At the r²SCAN level, RuCoNiAl3 (P4mm) (remark: doubtful) shows a Drude plasma energy (along c) of 3.503 eV. At the SevenNet-l3i5 (machine-learned potential) level, SrRh2Zn (#166) shows a volume of 22.4 Å³/atom. At the HSE06 level, WRuAg2 (Cmcm) shows a density of states within about 0.2 eV of the Fermi level of 0.442 states/eV per atom. At the PET-OMat-S (machine-learned potential) level, Cd2Ag3 (#71) shows a volume of 19.1 Å³/atom. At the GAM level, hawleyite (cadmium sulfide) shows a calculated band gap of 1.32 eV. Measurements on it find a band gap of 2.42 eV (sphalerite, 298 K). According to r²SCAN+D3(BJ)-ATM, YAgTeSe (Cmm2) has a volume of 26.7 Å³/atom. At the B3LYP level, ordered CsNa0.5Li0.5Te0.25Se0.75 (#42) shows a calculated band gap of 3.24 eV. According to HSE06, ordered ReSTe0.75Se0.25 (#160) has an energy of mixing from ReSTe and ReSSe in the F-43m structure of 10.72 meV/atom. According to PBEsol, Ti2MoPd3Ge3 (Amm2) has an elastic Debye temperature of 397.4 K. At the PBEsol level, HfTi2VN4 (#156) shows a volume of 9.6 Å³/atom. According to r²SCAN+D4, ordered CuIn0.5Ga0.5TeSe (#1) has a formation energy of -0.43 eV/atom. According to r²SCAN, PtPbPO6 (#149) has a density of states within about 0.2 eV of the Fermi level of 0.705 states/eV per atom. According to PBEsol, Ti3Al5 (#47) has a volume of 15.7 Å³/atom. According to PBEsol, WSi2C3 (#44) (uniaxial strain ε = -0.75% along [001]) (remark: without LO-TO splitting) has a highest zone-center phonon frequency of 764 cm-1. At the PBEsol level, ordered Ga0.75Al0.25N (#215) (uniaxial strain ∥ [001]: +1.6%, transverse dimensions constant) shows an energy relative to the unstrained cell of 2.050 meV/atom and a uniaxial stress, positive in tension of 4.347 GPa. At the vdW-DF3-opt2 level, Sc2HfIr2 (P-3m1) (+0.75% uniaxial strain along [11-20]) shows a volume of 19.5 Å³/atom. According to r²SCAN, Zr5SiN8 (#166) has a volume of 12.7 Å³/atom. According to HISS+SOC, PbSn2Te2Se (#5) has a calculated smallest direct gap of 0.369 eV. According to PBEsol, YSc2GaN4 (#25) has a volume of 14.2 Å³/atom. According to PBEsol, HfTiRuPtSb2 (#9) (uniaxial strain ε = +0.8% along [010]) (remark: doubtful) has a static dielectric constant of 26.6. At the MS-B86bl level, niobium pentoxide (#12) (uniaxial strain ε = +1% along [001]) (remark: doubtful: it relaxed to a cell whose proportions differ from the given one's by over 8%) shows a volume of 18.4 Å³/atom. Experimentally, unstrained Nb2O5 (C2/m) has a volume of 14.64 Å³/atom (diffraction). According to HISS, ordered BeTe0.75Se0.25 (#38) ((010) in-plane biaxial strain of +3%) has a calculated band gap of 2.57 eV. According to HSE06, Cd3Zn4Se7 (#146) has a volume of 25.5 Å³/atom. According to HSE06, In2Sc3P5 (#12) (remark: doubtful: it includes the strain energy of another functional's geometry) has a formation energy of -0.94 eV/atom.